Computed values

[PET-OMAD-S (machine-learned potential)] rock-salt ZrN (space group Fm-3m): volume = 11.8 Å³ per atom; vs experiment: volume 11.99 Å³/atom (diffraction)